{"compound": "Al2PAs", "space_group": "P-4m2", "system": "+2.4% (001) biaxial strain", "method": "PET-MAD-S 1.6 (machine-learned potential)", "total energy per atom referenced to zero strain [meV per atom]": 8.722, "mean in-plane stress σ∥ (positive = tensile) [GPa]": 2.599}
{"compound": "LiAg3Cl4", "space_group": "C2/m", "system": "+3% biaxial strain in the (001) plane", "method": "PBEsol", "me* [m0]": 0.30}
{"compound": "VCoAg", "space_group": "Imm2", "system": "+3% (001) biaxial strain", "method": "PBEsol", "remark": "doubtful", "density of electronic states g(E) within roughly 0.2 eV on either side of the Fermi level [states/eV per atom]": 0.897, "mean carrier speed at the Fermi energy [10⁵ m/s]": 1.941}
{"compound": "InB3P4", "space_group": "P-43m", "system": "[111] axis strained uniaxially by +2.4%", "method": "GFN1-xTB (tight binding)", "total energy per atom referenced to zero strain [meV per atom]": 3.834, "σ (uniaxial, tension positive) [GPa]": 3.279}
{"compound": "wurtzite InSb", "system": "Cmc2₁ starting structure", "method": "PET-MAD-S 1.6 (machine-learned potential)", "G_VRH [GPa]": 20.38, "Hill-averaged Young's modulus [GPa]": 52.92, "elastic stiffness c11 [GPa]": 73.36, "elastic stiffness c12 [GPa]": 32.33, "elastic stiffness c13 [GPa]": 23.88, "elastic stiffness c33 [GPa]": 86.35, "observed": "InSb (F-43m): shear modulus = 22.1 GPa (isotropic average of measured elastic constants); InSb (zincblende, F-43m): Young's modulus = 61.9 GPa (isotropic polycrystal average)"}
{"compound": "α-quartz GeO2", "space_group": "P3221", "system": "at 3 GPa", "method": "PBEsol", "cell volume per atom [Å3/atom]": 12.7, "observed": "GeO2 (P3221) at ambient pressure: volume = 13.53 Å³/atom (diffraction)"}
{"compound": "MnFeNi6", "space_group": "P4/mmm", "system": "-0.5% (001) biaxial strain", "method": "PBEsol", "unit-cell parameter a [Å]": 3.483, "lattice parameter c [Å]": 7.046, "volumetric mass density [g/cm3]": 8.996, "average distance from each atom to its closest neighbor [Å]": 2.459, "d_min(Mn–first shell) [Å]": 2.463, "d_max from Mn to its first coordination shell [Å]": 2.496}
{"compound": "WIrO6", "space_group": "P4/mmm", "system": "biaxially strained by +1% in the (100) plane, cell otherwise fixed", "method": "PET-MAD-S 1.6 (machine-learned potential)", "total energy per atom referenced to zero strain [meV per atom]": 4.107, "mean in-plane stress σ∥ (positive = tensile) [GPa]": 4.833}
{"compound": "GaB5N6", "space_group": "P-62m", "system": "biaxially strained by -2.4% in the (11-20) plane, cell otherwise fixed", "method": "SCAN", "me* [m0]": 0.69}
{"compound": "B5AlN6", "space_group": "P31m", "method": "PBE", "static relative permittivity": 8.0}
{"compound": "CdCl2", "space_group": "R-3m", "method": "PBE+D3(BJ)", "remark": "doubtful", "lattice parameter c [Å]": 17.46, "observed": "a = 3.854, c = 17.46 Å (hexagonal)"}
{"compound": "HfTi3Si4", "space_group": "Pmmm", "method": "PBEsol", "density of electronic states g(E) within roughly 0.2 eV on either side of the Fermi level [states/eV per atom]": 0.551}
{"compound": "TiZrS4", "space_group": "P-3m1", "system": "biaxially strained by +2.4% in the (0001) plane, cell otherwise fixed", "method": "PBE+D3(BJ)", "remark": "doubtful: the gap is so narrow that the bands may be crossed or inverted", "calculated Eg^dir [eV]": 0.176}
{"compound": "In3GaP4", "space_group": "P-43m", "system": "[111] axis strained uniaxially by -3%", "method": "GLLB-SC", "calculated E_gap [eV]": 1.58, "observed": "In0.75Ga0.25P (P63mc): band gap = 1.6 eV (nanostructure, 10 K, photoluminescence assigned to band-to-band emission)"}
{"compound": "Ge4SSe3", "space_group": "Imma", "method": "LDA", "lowest zone-center optical phonon frequency (negative if imaginary) [cm^-1]": -108.5}
{"compound": "CsAgO", "space_group": "I4/mmm", "system": "initial structure: I4/mmm", "method": "LAK", "calculated E_gap [eV]": 1.80}